Computed values

Calculations on AgGeSb2 (P63/mmc) with r2SCAN+rVV10 yield a calculated band gap of 0.00 eV.

Calculations on rhombohedral magnesium manganese oxide (Mg3MnO4) (R-3m) with DFT-HSE06 yield an E_form of -2.56 eV/atom.

Calculations on cubic pyrochlore AgO3Sb with DFT-HSE06 yield a calculated band gap of 2.11 eV. In experiments on it, the optical gap is 2.3 eV (at room temperature, by spectroscopic ellipsometry, on a polished pressed pellet).

With DFT-HSE06, we obtain for orthorhombic NO5PrSrTc2 (I222) (remark: 4f levels left out) a calculated smallest direct band-gap energy Eg,dir of 1.55 eV.

Calculations on monoclinic Co2GeO5 (C2/c) with r2SCAN+U yield an atomic volume of 8.8 Å3/atom.

Calculations on triclinic nickel indium gallium oxide (Ni2InGaO5) (P-1) with r2SCAN+U yield an E_form of -1.68 eV/atom.

Calculations on ZnPdScF7 (P21/c) with DFT-r2SCAN yield an atomic volume of 12.9 Å3/atom.

Calculations on monoclinic Br2I2RbTl (C2/c) with DFT-HSE06 yield a magnetization M of 0.00 μB per atom.